Simulation summary

crystal, space group, method, result, expt.
InBiBa₂S₅, Cmc2₁, PBE, volume 28.1 Å^3/atom, "volume 27.36 Å³/atom (293 K, diffraction)"
Mo₂SmSi₂C, P4/mmm, r2SCAN, D_calc 7.17 g/cm³; E_hull (compound itself excluded from the hull) 22 meV/atom; total density of states (TDOS) at E_F 0.46 per eV per atom, -
CaCO₃ (calcium carbonate), R32, HSE06, computed E_g^dir 7.48 eV, -
defect chalcopyrite mercury gallium selenide, -, HSEsol, volume 25.2 Å^3/atom, -